Within mBEEF, Y6Sc6ON11 (P1, No. 1) (far pair) is found to have a theoretical largest energy gap near the Fermi level of 0.748 eV and a theoretical energy of the lowest unoccupied state relative to the highest occupied state of 0.000 eV. A neutral P-on-As antisite (site 1 of 4) in Ga7P3As4 (Imm2) (28-atom cell) was studied in DFT-PBEsol, where its theoretical largest energy gap near the Fermi level equals 0.962 eV and its theoretical energy of the lowest unoccupied state relative to the highest occupied state equals 0.962 eV. Substitutional Sr on the La site (site 1 of 2) in bixbyite lanthanum oxide (1 in 16) was studied in DFT-PBEsol, where its theoretical largest energy gap near the Fermi level equals 3.437 eV and its theoretical energy of the lowest unoccupied state relative to the highest occupied state equals 0.000 eV. Experiment gives La2O3 (C-form, Ia-3) an optical gap of 5.6 eV (film, onset of strong absorption, UV absorption edge). Substitutional Br on the O site (site 3 of 5) in y-yttrium disilicate (1 in 28) was studied in DFT-HSE06, where its theoretical largest energy gap near the Fermi level equals 3.701 eV, its theoretical energy of the lowest unoccupied state relative to the highest occupied state equals 1.705 eV, its total spin moment m_s of the cell equals 1 Bohr magnetons and its maximum site-projected spin moment equals 0.057 Bohr magnetons. Lu substituting for La in LaVO4 (P21/c) (1 in 4) was studied in B1WC, where its theoretical largest energy gap near the Fermi level equals 4.863 eV and its theoretical energy of the lowest unoccupied state relative to the highest occupied state equals 4.863 eV. Experimentally, undoped LaVO4 (monoclinic monazite, P21/c) has a band gap of 3.4 eV (powder, 300 K, diffuse reflectance). the Sr-Ca-Pb compound SrCaPb (Pnma, No. 62) was studied in PBE0-1/3, where its theoretical largest energy gap near the Fermi level equals 1.546 eV and its theoretical energy of the lowest unoccupied state relative to the highest occupied state equals 1.546 eV. A neutral Cl-on-Tl antisite in Tl2PdClBr3 (Amm2) (28-atom cell) was studied in DFT-PBEsol, where its theoretical largest energy gap near the Fermi level equals 0.410 eV and its theoretical energy of the lowest unoccupied state relative to the highest occupied state equals 0.410 eV. Within TPSSh, PbCd3S3Se (Cm, No. 8) is found to have a theoretical largest energy gap near the Fermi level of 1.285 eV and a theoretical energy of the lowest unoccupied state relative to the highest occupied state of 1.285 eV. Within DFT (LDA), substitutional Sn on the Al site in CuAlSSe (Cc, No. 9) (1 in 10) (remark: doubtful: the moment doesn't fit the electron count, so bands are partly filled on this k-mesh) is found to have a theoretical largest energy gap near the Fermi level of 0.705 eV and a theoretical energy of the lowest unoccupied state relative to the highest occupied state of 0.000 eV. Within DFT-HSE06, substitutional Cu on the Ti site in Ruddlesden-Popper strontium orthotitanate (1 in 5) is found to have a theoretical largest energy gap near the Fermi level of 1.811 eV, a theoretical energy of the lowest unoccupied state relative to the highest occupied state of 0.859 eV, a total spin moment m_s of the cell of 1 Bohr magnetons and a maximum site-projected spin moment of 0.317 Bohr magnetons. As measured, undoped Sr2TiO4 (I4/mmm) has a band gap of 3.52 eV (powder, 295 K, diffuse reflectance). W substituting for Ti in Sn2TiO4 (P42/mbc) (1 in 4) was studied in DFT-r2SCAN (remark: doubtful), where its theoretical largest energy gap near the Fermi level equals 0.717 eV. As measured, undoped Sn2TiO4 (P42/mbc) has a band gap of 1.5 eV (powder, surface photovoltage spectroscopy). P substituting for S (site 2 of 3) in Cu2CdSnS4 (Pmn21) (12.5% P) was studied in DFT-HSE06, where its theoretical largest energy gap near the Fermi level equals 0.871 eV and its theoretical energy of the lowest unoccupied state relative to the highest occupied state equals 0.000 eV. Experiment gives undoped Cu2CdSnS4 (tetragonal, I-42m) a band gap of 1.4 eV. Substitutional Hg on the Tl site in thallium tantalum sulfide Tl3TaS4 (I-43m, No. 217) (1 in 12) was studied in B1WC, where its theoretical largest energy gap near the Fermi level equals 1.348 eV, its theoretical energy of the lowest unoccupied state relative to the highest occupied state equals 0.920 eV, its total spin moment m_s of the cell equals 1 Bohr magnetons and its maximum site-projected spin moment equals 0.322 Bohr magnetons. Experiment gives undoped Tl3TaS4 (I-43m) a band gap of 2.7 eV (optical absorption edge). Substitutional Pb on the In site in yttrium thallium indium bromide YTl2InBr6 (R3, No. 146) (1 in 4) was studied in DFT-HSE06 (remark: doubtful), where its theoretical largest energy gap near the Fermi level equals 1.496 eV. Within HSE12, substitutional As on the Te site (site 3 of 5) in a sheet of In2Ga4Te5Se (1 in 15) is found to have a theoretical largest energy gap near the Fermi level of 1.680 eV and a maximum site-projected spin moment of 0.181 Bohr magnetons. Within DFT-r2SCAN, ScAgZrSe4 (Imma) is found to have a theoretical largest energy gap near the Fermi level of 0.525 eV and a theoretical energy of the lowest unoccupied state relative to the highest occupied state of 0.525 eV. Within DFT-r2SCAN, a neutral Al-on-In antisite (next to 2 As and 2 P) in In3Al3P2As4 (C222) (24-atom cell) is found to have a theoretical largest energy gap near the Fermi level of 1.648 eV and a theoretical energy of the lowest unoccupied state relative to the highest occupied state of 1.648 eV. Within TASK, Cl substituting for S (next to 2 S) in NaTlS3 (Cm) (1 in 18) is found to have a theoretical largest energy gap near the Fermi level of 1.467 eV and a theoretical energy of the lowest unoccupied state relative to the highest occupied state of 0.000 eV. Within DFT-HSE06, Zn substituting for Ga (site 1 of 4) in Ga4Al3As6Sb (R3m) (1 in 12) (remark: doubtful) is found to have a theoretical largest energy gap near the Fermi level of 1.114 eV. Within CAM-B3LYP, substitutional Se on the Te site (site 4 of 5) in cadmium mercury zinc telluride CdHg3ZnTe5 (R3m, No. 160) (1 in 20) is found to have a theoretical largest energy gap near the Fermi level of 2.497 eV and a theoretical energy of the lowest unoccupied state relative to the highest occupied state of 2.497 eV. Within DFT-HSE06, substitutional P on the Se site (site 4 of 4) in SnGe3Se8 (C2, No. 5) (1 in 24) (remark: doubtful) is found to have a theoretical largest energy gap near the Fermi level of 1.427 eV. Within LC-ωPBE, the rubidium potassium cadmium arsenide RbKCd2As2 (P4mm, No. 99) is found to have a theoretical largest energy gap near the Fermi level of 4.872 eV and a theoretical energy of the lowest unoccupied state relative to the highest occupied state of 4.872 eV. Within M08-HX, Pb6S2SeTe3 (C2/m, No. 12) is found to have a theoretical largest energy gap near the Fermi level of 3.655 eV and a theoretical energy of the lowest unoccupied state relative to the highest occupied state of 3.655 eV. Within DFT-HSE06, a neutral O monovacancy (10-fold site) in tribarium silicate (P-43m, No. 215) (36-atom cell) is found to have a theoretical largest energy gap near the Fermi level of 3.713 eV and a theoretical energy of the lowest unoccupied state relative to the highest occupied state of 0.363 eV. A neutral S-on-Zn antisite defect (site 2 of 6) in Zn2STe (Cm, No. 8) (36-atom cell) was studied in B3LYP, where its theoretical largest energy gap near the Fermi level equals 1.572 eV and its theoretical energy of the lowest unoccupied state relative to the highest occupied state equals 1.572 eV. When undoped ZnS0.5Te0.5 (alloy) is measured, the band gap is 2.36 eV. the magnesium cadmium tin oxide Mg2CdSn3O6 (Cm, No. 8) was studied in HSE06+D3(BJ), where its theoretical largest energy gap near the Fermi level equals 2.543 eV and its theoretical energy of the lowest unoccupied state relative to the highest occupied state equals 2.543 eV. Within DFT (LDA), a neutral Cu interstitial in Mg2Cd2Se3Te (R3m) (32-atom cell) is found to have a theoretical largest energy gap near the Fermi level of 0.321 eV and a theoretical energy of the lowest unoccupied state relative to the highest occupied state of 0.000 eV. A neutral O monovacancy (2-fold site) in LiAlSi2O6 (C222, No. 21) (40-atom cell) was studied in optB88-vdW, where its theoretical largest energy gap near the Fermi level equals 4.763 eV and its theoretical energy of the lowest unoccupied state relative to the highest occupied state equals 4.763 eV. Within DFT (LDA), InGaBP3 (Imm2, No. 44) is found to have a theoretical largest energy gap near the Fermi level of 0.325 eV and a theoretical energy of the lowest unoccupied state relative to the highest occupied state of 0.325 eV. Within GW (G0W0@r2SCAN), a neutral Se self-interstitial in spinel magnesium indium selenide (28-atom cell) is found to have a theoretical largest energy gap near the Fermi level of 1.088 eV and a theoretical energy of the lowest unoccupied state relative to the highest occupied state of 1.088 eV. Substitutional N on the S site in SrTlSCl (R3m, No. 160) (1 in 7) was studied in TASK, where its theoretical largest energy gap near the Fermi level equals 2.438 eV and its theoretical energy of the lowest unoccupied state relative to the highest occupied state equals 1.187 eV. Within WC, Al2B4PAs5 (Cm, No. 8) is found to have a theoretical largest energy gap near the Fermi level of 0.584 eV and a theoretical energy of the lowest unoccupied state relative to the highest occupied state of 0.584 eV.